Simulation summary

Calculations on trigonal InGaN$_{2}$ [No. 156] (ordered P3m1 structure with 38% unlike-atom pairs) with PBE (remark: doubtful: it includes the strain energy of another functional's geometry) yield a formation energy of -0.07 eV/atom. Calculations on monoclinic PdIr$_{3}$SiGe$_{3}$ [No. 6] with PBE yield a formation energy of -0.39 eV/atom. With rSCAN, we obtain for trigonal ScBiAl$_{2}$O$_{6}$ [No. 164] (remark: doubtful: it includes the strain energy of another functional's geometry) a formation energy of -2.86 eV/atom. With LDA, we obtain for AgGaSeTe [P-6m2] (remark: doubtful: it includes the strain energy of another functional's geometry) a formation energy of 0.04 eV/atom. Calculations on rhombohedral Th$_{2}$Fe$_{17}$ [No. 166] with MACE-MPA-0 (machine-learned potential) yield a formation energy of -0.01 eV/atom. With PET-OMat-S (machine-learned potential), we obtain for HfAl2 [Fd-3m] a formation energy of -0.44 eV/atom. With WC, we obtain for orthorhombic In$_{8}$P$_{3}$As$_{5}$ [No. 38] (ordered Amm2 structure with 42% unlike-atom pairs) (remark: doubtful: it includes the strain energy of another functional's geometry) a formation energy of -0.19 eV/atom. With PET-OMat-S (machine-learned potential), we obtain for hexagonal Na$_{5}$LiTe$_{6}$ [No. 189] a formation energy of -0.69 eV/atom. With LDA, we obtain for monoclinic ScAlN$_{2}$ [No. 12] a formation energy of -1.86 eV/atom. With PET-OMat-S (machine-learned potential), we obtain for rhombohedral PtCoNi$_{2}$ [No. 160] a formation energy of 0.03 eV/atom. With PBEsol, we obtain for rhombohedral ScSb$_{5}$O$_{12}$ [No. 166] a formation energy of -1.59 eV/atom. Calculations on monoclinic Hg$_{5}$MnSe$_{2}$Te$_{4}$ [No. 8] with PBE yield a formation energy of -0.18 eV/atom. Calculations on tetragonal Ba$_{2}$HfTe$_{4}$ [No. 139] with PBEsol yield a formation energy of -1.27 eV/atom. Calculations on monoclinic AsB$_{3}$O$_{6}$ [No. 5] with WC (remark: doubtful: it includes the strain energy of another functional's geometry) yield a formation energy of -2.12 eV/atom. With r2SCAN, we obtain for CdHgZn3Se5 [Imm2] (remark: doubtful: it includes the strain energy of another functional's geometry) a formation energy of -0.69 eV/atom. With PBEsol, we obtain for cubic PtSi [No. 225] (remark: doubtful: it includes the strain energy of another functional's geometry) a formation energy of -0.33 eV/atom. Measurements on PtSi (Pnma) find a formation enthalpy of -120 kJ/mol (298.15 K).